Q: What does r2SCAN meta-GGA give for Gd3InO6 (R-3)?
A: The heat of formation is -3.25 eV per atom.

Task: estimate the DFT (PBEsol) result for hexagonal manganese diboride (P6/mmm, hexagonal).
Answer: cell volume per atom 7.4 Å^3/atom
As measured, it has a volume of 7.92 Å³/atom (diffraction).

Q: What does r2SCAN meta-GGA give for the (210) surface plane of cubic TiGeF6 (Fm-3m, cubic)?
A: The surface energy γ is 0.01 J m⁻².

Task: estimate the the learned potential PET-MAD (at r2SCAN's structures) result for orthorhombic BaSn (Cmcm, orthorhombic).
Answer: MLIP formation energy -0.868 eV per atom, ML-potential energy above hull E_hull (own composition excluded from the hull) -66 meV/atom and pressure predicted by a machine-learning interatomic potential for the DFT-relaxed cell -0.2 GPa